Calculations on orthorhombic Ho₂LaS₄ in #63 with r2SCAN meta-GGA yield a shear modulus of elasticity of 40 GPa and a Young's modulus of elasticity of 104 GPa.
With r2SCAN+U, we obtain for CrNbO4 in C2/m a shear modulus of elasticity of 57 GPa and a Young's modulus of elasticity of 153 GPa. In the lab, CrNbO4 (alloy, P42/mnm) shows a shear modulus of 100 GPa and a Young's modulus of 253 GPa.
With r2SCAN meta-GGA, we obtain for tetragonal LuB₂C₂ in #127 a shear modulus of elasticity of 128 GPa and a Young's modulus of elasticity of 314 GPa.
Calculations on orthorhombic ZnSc₂S in #63 with r2SCAN meta-GGA yield a shear modulus of elasticity of 51 GPa and a Young's modulus of elasticity of 130 GPa.
Calculations on orthorhombic Zn₃CaSr in #63 with r2SCAN+rVV10 yield a shear modulus of elasticity of 15 GPa and a Young's modulus of elasticity of 38 GPa.
With r2SCAN meta-GGA, we obtain for hexagonal Sc₃SiN₂ in #194 a shear modulus of elasticity of 114 GPa and a Young's modulus of elasticity of 274 GPa.
Calculations on orthorhombic CuS₂ in #58 with r2SCAN meta-GGA yield a shear modulus of elasticity of 35 GPa and a Young's modulus of elasticity of 92 GPa.
Calculations on MgHg in Pm-3m with r2SCAN meta-GGA yield a shear modulus of elasticity of 15 GPa and a Young's modulus of elasticity of 42 GPa.
With r2SCAN+U, we obtain for brannerite-type V₂ZnO₆ a shear modulus of elasticity of 38 GPa and a Young's modulus of elasticity of 94 GPa.
Calculations on orthorhombic Rh₂Si in #62 with r2SCAN meta-GGA yield a shear modulus of elasticity of 80 GPa and a Young's modulus of elasticity of 217 GPa.
Calculations on tetragonal SnHgNa₂S₄ in #82 with r2SCAN meta-GGA yield a shear modulus of elasticity of 8 GPa and a Young's modulus of elasticity of 23 GPa.
With r2SCAN meta-GGA, we obtain for tetragonal SmOCl in #129 a shear modulus of elasticity of 41 GPa and a Young's modulus of elasticity of 106 GPa.
With r2SCAN meta-GGA, we obtain for tetragonal Pb₂GeO₄ in #135 a shear modulus of elasticity of 20 GPa and a Young's modulus of elasticity of 55 GPa.
With r2SCAN meta-GGA, we obtain for γ-P₃N₅ a shear modulus of elasticity of 129 GPa and a Young's modulus of elasticity of 299 GPa.
With r2SCAN meta-GGA, we obtain for tetragonal ScCa₃Si₈ in #115 a shear modulus of elasticity of 33 GPa and a Young's modulus of elasticity of 87 GPa.
Calculations on hexagonal Nb₂Ti₃Ge₃ in #193 with r2SCAN meta-GGA yield a shear modulus of elasticity of 67 GPa and a Young's modulus of elasticity of 176 GPa.
With r2SCAN meta-GGA, we obtain for tavorite LiMnPO₅H a shear modulus of elasticity of 57 GPa and a Young's modulus of elasticity of 143 GPa.
Calculations on trigonal Cu₂YKP₂ in #164 with r2SCAN+rVV10 yield a shear modulus of elasticity of 44 GPa and a Young's modulus of elasticity of 107 GPa.
Calculations on tetragonal AlZn₂CuTe₄ in #82 with r2SCAN meta-GGA yield a shear modulus of elasticity of 26 GPa and a Young's modulus of elasticity of 67 GPa.
Calculations on rhombohedral Sn₃Sb₄ in #166 with r2SCAN+rVV10 yield a shear modulus of elasticity of 30 GPa and a Young's modulus of elasticity of 73 GPa.
With r2SCAN meta-GGA, we obtain for monoclinic WVCa₂O₆ in #14 a shear modulus of elasticity of 92 GPa and a Young's modulus of elasticity of 233 GPa.
With r2SCAN meta-GGA, we obtain for Sc3SbTe2 in C2/c a shear modulus of elasticity of 37 GPa and a Young's modulus of elasticity of 94 GPa.
Calculations on CaV2O5 in Pmmn with r2SCAN meta-GGA yield a shear modulus of elasticity of 49 GPa and a Young's modulus of elasticity of 122 GPa.
Calculations on Ca2MnSbO6 in C2/m with r2SCAN+U yield a shear modulus of elasticity of 73 GPa and a Young's modulus of elasticity of 188 GPa.